Calculated properties

Compound, Symmetry, System, Functional, Remark, Average volume per atom [Å³ per atom], experimental value
Fr2CsI3Cl6, C2/m, -, HSE06, -, 38.6, -
TlBiS2, R3m, -, PBEsol, -, 26.4, "TlBiS2 (R-3m): volume = 26.59 Å³/atom (295 K, diffraction)"
SrCoF6, R-3m, -, PBEsol, doubtful, 12.0, -
Zr2Si, I4/mcm, -, AM05, -, 18.9, volume = 19.39 Å³/atom (diffraction)
BaCu2S2, I41/amd, -, LDA, -, 23.2, BaCu2S2 (Pnma): volume = 19.67 Å³/atom (diffraction)
MgFe2SiP, I4mm, -, vdW-DF2, -, 14.2, -
ZrRhCo4, F-43m, -, MACE-MPA-0 (machine-learned potential), -, 13.1, -
inverse perovskite Sr3SnO, -, -, PBEsol, -, 26.4, -
TiSi2C3, P3m1, uniaxial [0001] strain of -1%, r²SCAN, -, 11.2, -
Rb2Zn2OSe2, C2/m, +1% uniaxial strain along [100], r²SCAN, -, 24.2, -
SrZrRhAl, F-43m, -, PBEsol, -, 19.1, -
In4AlNSb4, R3m, -, PET-MAD-S 1.6 (machine-learned potential), -, 29.8, -